Simulation summary

* trigonal Sb₂GaP₃ [P3m1], with the lattice vectors of In₂GaP₃: PBE calculated band-gap energy 0.0 eV
* NaCl-type yttrium monoantimonide, with the lattice vectors of YBi: MACE-MPA-0 (machine-learned potential) (remark: without LO-TO splitting) highest Γ-point phonon frequency 125 cm⁻¹
* hexagonal H₄PF [P6₃mc]: PBE minimum optical phonon frequency ω_min at the Γ point (imaginary modes negative) 32.53 cm⁻¹, average high-frequency dielectric constant 2.078, n∞ (orientational average) 1.442, Δn (ne − no) -0.001
* YIn2N3 [P-3m1]: PET-MAD-S 1.6 (machine-learned potential) bulk modulus B 167 GPa
* cubic InScO₃ [Pm3̄m]: SevenNet-l3i5 (machine-learned potential) vL (polycrystal) 5.611 km s⁻¹, transverse elastic wave velocity in the polycrystal 2.443 km s⁻¹, Debye temperature from elastic constants 345.3 K
* rhombohedral ordered Sc₀.₈In₀.₂N [R3̄m], shear strain of +2.25% between the [0001] and [11̄00] directions: PBEsol (remark: doubtful) effective mass of electrons 0.38 m₀
* trigonal In₂Ga₆TeSe₇ [P3m1], shear strain of +1.8% between the [11̄00] and [0001] directions: PBE+D3(BJ) effective mass of electrons 0.08 m₀
* orthorhombic Cd₃Zn₃S₅Se [Pmm2], at a pressure of 12 GPa: PET-MAD-S 1.6 (machine-learned potential) V/N 17 Å³/atom
* Hg3SeTe2 [P3m1]: PBEsol (remark: without LO-TO splitting) highest Γ-point phonon frequency 161 cm⁻¹
* LaFe3B4O12 [R32]: rSCAN (remark: not the ground state; doubtful) effective mass of electrons 7.80 m₀
* InGaS2 [R3m], -1% biaxial strain in the (0001) plane: LDA calculated band-gap energy 0.9 eV
* trigonal Cu₅Zn [P3̄m1], +2.4% (112̄0) biaxial strain: PBEsol a 2.586 Å, unit cell dimension c 12.74 Å, calculated density 8.814 g/cm3, mean NN distance 2.503 Å, shortest center-to-vertex distance in the Zn coordination polyhedron 2.503 Å, maximum distance from Zn to its first-shell neighbors 2.659 Å
* monoclinic ordered Sn₀.₂₅Ge₀.₃₇₅Si₀.₃₇₅ [Cm], under uniaxial strain of +2.4% in the [100] direction: r²SCAN (remark: doubtful: the gap is so narrow that the bands may be crossed or inverted) calculated smallest direct gap 0.130 eV
* spinel MnRh₂O₄, -2.4% (001) biaxial strain: CHGNet 0.3.0 (machine-learned potential) V/N 12 Å³/atom
* B2 CdAu [Pm3̄m]: PBEsol electronic density of states near the Fermi level (within about 0.2 eV) 0.248 states/eV per atom
* monoclinic IrPdCo₂Ge₄ [Pm]: PBE calculated density 9.856 g/cm3, mean NN distance 2.420 Å, a 5.498 Å, b-axis lattice constant 3.473 Å, unit cell dimension c 6.239 Å, lattice angle β of the conventional cell 90.23 °
* AsBiO4 [Cmcm]: PBE V/N 16 Å³/atom; vs experimental value: AsBiO4 (P21/c): volume = 13.35 Å³/atom (diffraction)
* rhombohedral NaLiNb₂O₆ [R3], at a pressure of 6 GPa: PBE a 5.292 Å, unit cell dimension c 13.77 Å, calculated density 4.650 g/cm3, mean NN distance 1.947 Å, shortest center-to-vertex distance in the Na coordination polyhedron 2.245 Å, maximum distance from Na to its first-shell neighbors 2.486 Å
* monoclinic HfTaNb₂N₄ [P2/m], at a pressure of 2.5 GPa: PBEsol calculated band-gap energy 0.0 eV
* tetragonal KNaAl₂Te₄ [I422]: PBE0@PBE calculated band-gap energy 2.8 eV
* tantalum(IV) selenide, free-standing 2D crystal, εxx = +1.5%, other strain components zero, x ∥ shortest lattice vector: r²SCAN WF 5.6 eV
* orthorhombic Si₂GeO₆ [C222], -1.2% (100) biaxial strain: PBEsol total energy per atom referenced to zero strain 2.278 meV atom⁻¹, mean biaxial stress (tension positive) -1.901 GPa
* monoclinic ordered W₀.₇₅Mo₀.₂₅Si₂ [P2/m]: vdW-DF-cx (remark: doubtful: it includes the strain energy of another functional's geometry) ΔHf -0.4 eV per atom
* Mg7SSe6 [Imm2]: PBEsol calculated density 3.132 g/cm3, mean NN distance 2.535 Å, a 4.169 Å, b-axis lattice constant 29.21 Å, unit cell dimension c 5.887 Å, mean bond length between the Mg site and its 4 nearest neighbours 2.553 Å
* hexagonal zinc telluride [P6₃mc], +1% biaxial strain parallel to (0001), zero out-of-plane strain: r²SCAN calculated band-gap energy 1.6 eV; vs experimental value: ZnTe (P63mc): band gap = 2.3 eV (nanostructure, micro-photoluminescence of single nanowires at room temperature)
* monoclinic SnSi₂CO₈ [C2]: PBEsol (remark: doubtful) reciprocal of the direction-averaged inverse hole effective mass 3.285 m₀
* orthorhombic Cd₃ZnTe₂Se₂ [Amm2], under uniaxial strain of -3.6% in the [001] direction: LDA calculated smallest direct gap 0.272 eV
* hexagonal molybdenum monophosphide [P6₃/mmc], -1.5% (101̄0) biaxial strain: PBEsol electronic density of states near the Fermi level (within about 0.2 eV) 0.424 states/eV per atom, total energy per atom referenced to zero strain 9.850 meV atom⁻¹, mean biaxial stress (tension positive) -7.389 GPa
* monoclinic PdCo₂NiSi₈ [C2/m]: PBEsol V/N 13 Å³/atom
* tetragonal Ba₂PbSnH₈ [P4mm]: r²SCAN+rVV10 (remark: doubtful: it includes the strain energy of another functional's geometry) ΔHf -0.2 eV per atom
* rhombohedral LiNbS₃ [R3c]: PBEsol calculated smallest direct gap 0.965 eV
* trigonal TiSn₃S₂Se₆ [P3m1], at a pressure of 4.5 GPa: PET-MAD-S 1.6+D3(BJ) (machine-learned potential) V/N 22 Å³/atom